Calculated properties

Within PBE0@PBE, ordered CdTe0.25Se0.75 [P-43m, no. 215] is found to have a theoretical band-gap energy of 1.90 eV.
BaSrMoO4 [I4mm, no. 107] was studied in HSE06, where its theoretical band-gap energy equals 0.00 eV.
Within LDA, MgInAl2Si2 [Pmn21] is found to have a theoretical band-gap energy of 0.00 eV.
The (110) surface of Na4H3F [P4/mmm] (9.6 Å film) was studied in LDA, where its theoretical band-gap energy equals 3.45 eV.
Within GLLB-SC, a two-dimensional crystal of FeC2N2Te2 [C2/m, no. 12] (1 ML) is found to have a theoretical band-gap energy of 1.81 eV.
the rhombohedral In2O3 (0001) surface (d_slab = 9.8 Å) was studied in PBE0@PBE, where its theoretical band-gap energy equals 3.37 eV. In experiments on bulk In2O3 (corundum (α), R-3c), the optical gap is 3.7 eV.
RbO [Immm, no. 71] was studied in PBEsol, where its theoretical band-gap energy equals 1.82 eV.
The (010) surface of Ga2AlN3 [Immm] (8.3 Å film) was studied in PBE0@PBE, where its theoretical band-gap energy equals 2.81 eV. When Ga2AlN3 (alloy, P63mc) is measured, the band gap is 4.09 eV (film, photoluminescence peak).
Within PBE, the Ga3SbS4 (100) surface [I4/mmm, no. 139] (d_slab = 5.5 Å) is found to have a theoretical band-gap energy of 0.00 eV.
LaBr2Cl [Pm] was studied in HSE06@PBE, where its theoretical band-gap energy equals 5.73 eV.
Within HSE06, the In2AlSb2As (100) surface [Imm2, no. 44] (d_slab = 4.4 Å) is found to have a theoretical band-gap energy of 1.92 eV.
Within HSE06, the LiScO2 (001) surface [P41212, no. 92] (d_slab = 4.9 Å) is found to have a theoretical band-gap energy of 4.30 eV.
Within vdW-DF-cx, NbWTe4 [Cm, no. 8] is found to have a theoretical band-gap energy of 0.00 eV.
Within HSE06@PBE, the 3C-SiC (110) surface (H-terminated 10.8 Å slab) is found to have a theoretical band-gap energy of 2.76 eV. Experiment gives bulk SiC (β (cubic, diamond-type), F-43m) a band gap of 2.2 eV.
Within LDA, the Ag3Sn (100) surface [Pmmn, no. 59] (d_slab = 9.5 Å) is found to have a theoretical band-gap energy of 0.00 eV. Measurements on bulk Ag3Sn (Pmmn) find a band gap of 0 eV (a metal, no gap).
Within HSE06@PBE, YNbO4 [I-4m2, no. 119] is found to have a theoretical band-gap energy of 3.84 eV. When YNbO4 (C2/c) is measured, the optical gap is 4.4 eV (luminescence excitation spectrum).
Cd4MgZn3Se3Te5 [Pm, no. 6] was studied in HSE06@PBE, where its theoretical band-gap energy equals 1.41 eV.
Within PBEsol+D3(BJ), the LaAgF4 (11-20) surface [R-3m, no. 166] (d_slab = 6.2 Å) is found to have a theoretical band-gap energy of 2.82 eV.
Within PBEsol, the SnGe2S3 (11-20) surface [P3m1, no. 156] (d_slab = 7.7 Å) is found to have a theoretical band-gap energy of 0.84 eV.
A sheet of alpha-MoO3 [Pnma] (1 layer) was studied in PBE, where its theoretical band-gap energy equals 1.68 eV. In experiments on bulk MoO3 (α, orthorhombic, Pnma), the optical gap is 3.1 eV (powder, 298 K, approximate, UV-Vis diffuse reflectance).
Within r2SCAN, a (100)-oriented film of TaAl3 (ca. 8 Å thick) is found to have a theoretical band-gap energy of 0.00 eV.
Within HSE06@PBE, the zinc-blende SnC (110) surface (H-terminated 7.1 Å slab) is found to have a theoretical band-gap energy of 2.91 eV.
the ordered Ga0.75In0.25N (010) surface [Cm, no. 8] (d_slab = 5.0 Å) was studied in HSE06@PBE, where its theoretical band-gap energy equals 1.83 eV. In experiments on Ga0.75In0.25N (alloy, wurtzite, P63mc), the band gap is 2.71 eV (film, spectroscopic ellipsometry).
InGaN2 [R3m] was studied in HSE06+D4, where its theoretical band-gap energy equals 1.27 eV. In experiments on In0.5Ga0.5N (alloy, wurtzite, P63mc), the band gap is 1.75 eV (film, 295 K, optical absorption).
Within vdW-DF, the Li3As (110) surface [Fm-3m, no. 225] (d_slab = 6.5 Å) is found to have a theoretical band-gap energy of 0.75 eV.
A sheet of 2H-SnS2 [P-3m1] (4 layers) was studied in PBE+D3(BJ), where its theoretical band-gap energy equals 1.39 eV. In experiments on SnS2 (P-3m1), the band gap is 2.27 eV (monolayer).
Within PBEsol, the In2NP (11-20) surface [P3m1, no. 156] (d_slab = 5.7 Å) is found to have a theoretical band-gap energy of 0.60 eV.
the W2MoSi6 (110) surface [Fmmm, no. 69] (d_slab = 5.9 Å) was studied in PBEsol, where its theoretical band-gap energy equals 0.00 eV.
the In4AlP3As2 (11-20) surface [R3m, no. 160] (d_slab = 6.2 Å) was studied in HSE03, where its theoretical band-gap energy equals 0.96 eV.
Within r2SCAN, Pb3SSe2 [Immm] is found to have a theoretical band-gap energy of 0.67 eV.
Within PBE0, a two-dimensional crystal of tolbachite (CuCl2) (2L) is found to have a theoretical band-gap energy of 3.20 eV.
Within LDA, Se5S4 [P1, no. 1] is found to have a theoretical band-gap energy of 0.88 eV.